| Compound | Symmetry | System | Theory | Remark | Highest-frequency Γ mode without LO–TO splitting [cm⁻¹] | lab value |
|---|---|---|---|---|---|---|
| normal spinel Mg2SnO4 | #227 | - | DFT (PBEsol) | without LO-TO splitting | 699 | - |
| rhombohedral ordered Cd0.5Zn0.5Te | #160 | - | DFT (PBEsol) | without LO-TO splitting | 182 | - |
| tetragonal K1 Li1 N2 Sn1 | #115 | -1% biaxial strain in the (100) plane | PET-OMat-S (machine-learned potential) | without LO-TO splitting | 535 | - |
| InGa3Te4 | P3m1 | - | PET-MAD-S 1.6+D3(BJ) (machine-learned potential) | without LO-TO splitting | 290 | - |
| orthorhombic Co3 Fe1 Mn1 Pd3 | #38 | - | PET-OMat-S (machine-learned potential) | without LO-TO splitting | 245 | - |
| trigonal As6 Ga5 In1 | #156 | -1% uniaxial strain along [0001] | MACE-MPA-0+D3(BJ) (machine-learned potential) | without LO-TO splitting | 262 | - |
| Sn4C3Ge | P-43m | - | r2SCAN meta-GGA | without LO-TO splitting | 527 | - |
| rock-salt NaH | - | - | PBE+D3(BJ) | doubtful; without LO-TO splitting | 634 | highest zone-centre phonon = 500.3 cm⁻¹ (powder, zone-centre TO phonon) |
| trigonal Cd1 Hg1 Mg1 Se3 | #156 | - | PET-MAD-S 1.6 (machine-learned potential) | without LO-TO splitting | 295 | - |
| TiSi2O6 | C222 | - | rigid-ion Morse (force field) | without LO-TO splitting | 1065 | - |
| rock-salt LaSb | - | +1% biaxial strain in the (001) plane | DFT (PBEsol) | without LO-TO splitting | 135 | - |
| orthorhombic As1 B3 Sb2 | #44 | - | DFT (PBEsol) | without LO-TO splitting | 671 | - |